First-principles data

GeP3Si2, 2D sheet | PBEsol+D3 (remark: doubtful: the result may have an error that comes from the set-up or the analysis) | conduction band minimum below the vacuum level 3.93 eV
Pd4Se in P-421c, (001) surface, 5.6 Å film | r²SCAN | E_vac − EF 5.02 eV
trigonal AsGa in P-3m1, trigonal, Si substitutional on Ga (SiGa), site fraction 1/18 | LDA (remark: doubtful: it includes the strain energy of another functional's geometry) | ΔE_sub 0.25 eV
rhombohedral AlAs2B in R3m, rhombohedral, (11-20) facet, 3.7-Å-thick slab | PBE0@PBE | computed band-gap energy 2.90 eV
MoSTe in P3m1, sheet, 3 layers | PBE+D3(BJ) | cleavage energy 0.76 J m⁻²
monoclinic GeSi11 in C2, monoclinic, neutral H interstitial defect (H_{i}), calculated in a cell of 36 atoms | revPBE (remark: doubtful) | cell spin magnetic moment 0.004 Bohr magnetons | largest atomic spin magnetic moment 0.000 Bohr magnetons
Na2CaOF2 in P4/mmm, neutral Ca vacancy, 24-atom cell | PBE | average outward displacement of the defect's nearest neighbors 0.183 Å | maximum atomic displacement in the host lattice 0.520 Å
Ta2O5 in Cmmm, (100) surface, 7.7 Å film | MACE-MPA-0 (machine-learned potential) | surface energy per unit area 0.59 J m⁻²
tetragonal As2Pd2Sr in I4/mmm, tetragonal, neutral As vacancy (VAs), calculated in a cell of 25 atoms | PBE | average outward displacement of the defect's nearest neighbors 0.356 Å | maximum atomic displacement in the host lattice 0.494 Å
rhombohedral Ge3Sn in R3m, rhombohedral | GFN1-xTB (tight binding) | volume per atom 26.2 Å3/atom
δ-NTi, (0 0 1) facet, 10.6-Å-thick slab | WC | E_vac − EF 2.96 eV; vs lab value: NTi (Fm-3m): work function = 4.5 eV
tetragonal Ba2CaMoO6 in I4/m, tetragonal, neutral interstitial Mo (Mo_{i}), calculated in a cell of 30 atoms | r2SCAN+D3(BJ)-ATM | cell spin magnetic moment 0.000 Bohr magnetons | largest atomic spin magnetic moment 0.940 Bohr magnetons
MgZn3O4 in P3m1 | TPSS | computed largest Eg near the Fermi energy 1.232 eV | computed gap between the highest occupied and lowest unoccupied levels 1.232 eV; vs lab value: Mg0.25Zn0.75O (alloy, wurtzite, P63mc): band gap = 3.8 eV (film, 300 K, optical absorption)
monoclinic HfO2, (0 0 1) facet, 5.3-Å-thick slab | PBE (remark: doubtful: the cells may differ in a second way, such as a distortion that only some of them made, so their differences needn't come from the stated change) | average nearest-neighbor distance 1.992 Å | extent of the slab's atomic coordinates along the surface normal 4.494 Å | minimum interatomic distance 1.981 Å
TiNbGe4 in F222, (110) surface, 4.3 Å film | r²SCAN | density of electronic states g(E) within roughly 0.2 eV on either side of the Fermi level 0.553 states/eV per atom
3C-CSi, (1 1 0) facet, 4.6 Å layer with hydrogen surface passivation | WC | computed band-gap energy 2.58 eV; vs lab value: bulk CSi (beta, F-43m): band gap = 2.4 eV
orthorhombic GeSSeSn in Pmc21, orthorhombic | LDA | computed direct band gap 0.588 eV
cubic H6Na2Pt in Fm-3m, cubic, (1 1 0) facet, 10.2-Å-thick slab | LDA | surface energy per unit area 0.35 J m⁻²
trigonal F6GeK2 in P-3, trigonal, neutral interstitial F (F_{i}), calculated in a cell of 27 atoms | vdW-DF-cx | cell spin magnetic moment 1 Bohr magnetons | largest atomic spin magnetic moment 0.603 Bohr magnetons
tetragonal AsGa3Sb2 in I-4m2, tetragonal, (1 0 0) facet, 10.6-Å-thick slab | PBE | conduction band minimum below the vacuum level 4.07 eV
tetragonal C5Ge3Si8 in P-4, tetragonal, As substitutional on C (AsC) (site 4 of 4), site fraction 1/10 | PBEsol (remark: doubtful) | ΔE_sub -0.76 eV
Ni2Cu3 in C2/m | PBEsol | minimum interatomic distance 2.439 Å
β-NaS, Sb substitutional on S (SbS), (0001)-oriented, in-plane biaxial strain of +1%, 1 of 16 sites doped | SevenNet-l3i5 (machine-learned potential) | ΔE_sub 1.35 eV
Al4As3P in P-43m | PBE | highest zone-center phonon frequency of the computed cell 390.8 cm⁻¹ | ΔH_mix relative to AlP (F-43m) and AlAs (F-43m) 6.084 meV per atom
InAl4P2As3 in R3m, neutral P vacancy (next to 4 Al), 30-atom cell | PBEsol (remark: doubtful: the moment doesn't fit the electron count, so bands are partly filled on this k-mesh) | cell spin magnetic moment 0.877 Bohr magnetons | largest atomic spin magnetic moment 0.051 Bohr magnetons
trigonal Cd2ClP in P3m1, trigonal, (11-20) facet, 4.3-Å-thick slab | HSE03 | conduction band minimum below the vacuum level 3.49 eV
BiInSe3 in R3m | PBE+D3(BJ) | volume per atom 26.6 Å3/atom
HfTe2 in P-3m1 | PBE+D3(BJ) | density of electronic states g(E) within roughly 0.4 eV on either side of the Fermi level 0.281 states/eV per atom
orthorhombic MnO3Se in Pnma, orthorhombic, (1 0 0) facet, 6.0-Å-thick slab | LDA (remark: not the ground state; doubtful: it includes the strain energy of another functional's geometry) | surface energy per unit area 0.67 J m⁻²
monoclinic GeN4Si2 in Pm, monoclinic, neutral Ge vacancy (VGe) (site 2 of 2), calculated in a cell of 28 atoms | HSE06 | computed largest Eg near the Fermi energy 2.792 eV | cell spin magnetic moment 4 Bohr magnetons | largest atomic spin magnetic moment 0.742 Bohr magnetons
tetragonal NiRu in P4/mmm, tetragonal, (1 1 0) facet, 5.4-Å-thick slab | RPBE (remark: doubtful) | density of electronic states g(E) within roughly 0.2 eV on either side of the Fermi level 1.604 states/eV per atom
monoclinic HfSSe in C2/m, monoclinic | PBE+D3(BJ) | unit-cell edge length a 13.44 Å | lattice parameter b 3.656 Å | lattice parameter c 6.321 Å | crystal density 6.959 g/cm3 | average nearest-neighbor distance 2.579 Å | conventional unit-cell parameter β 117.1 deg